formula  space group  theory  remark  result  expt.
SiO2  R-3  HSE06 hybrid DFT  -  theoretical least direct gap 7.57 eV  SiO2 (P42/mnm): optical gap 8.75 eV (single crystal, 290 K, optical absorption threshold)
TiZrLi4N4  Cm  HSE06 hybrid DFT  -  theoretical least direct gap 2.72 eV; density 3.95 g/cm³; energy above competing phases 39 meV/atom  -
CoTlCl3  Pm-3m  r²SCAN+U+rVV10  -  theoretical least direct gap 3.18 eV  -
POF3  P-3m1  DFT (PBE)  -  theoretical least direct gap 5.91 eV  -
NaLiMn2O6  C2/c  r²SCAN+U  -  theoretical least direct gap 1.15 eV  -
ThAl2CaO6  R32  HSE06 hybrid DFT  -  theoretical least direct gap 6.76 eV; density 6.75 g/cm³; energy above competing phases 47 meV/atom  -
ThBa2S6  P42/nmc  DFT (PBE)  -  theoretical least direct gap 1.31 eV  band gap 2.46 eV (optical measurement)
Pb2TeO6  P312  r2SCAN meta-GGA  -  theoretical least direct gap 2.02 eV  -
vacancy-ordered double perovskite PdCs2Br6  -  HSE06 hybrid DFT  -  theoretical least direct gap 1.66 eV  -
HoPdSb  F-43m  DFT (PBE)  4f levels left out  theoretical least direct gap 0.81 eV  -
BaLi4Te3  Cmcm  HSE06 hybrid DFT  -  theoretical least direct gap 2.86 eV  -
stannite GaZn2CuSe4  -  r²SCANh  -  theoretical least direct gap 1.74 eV; density 5.42 g/cm³  -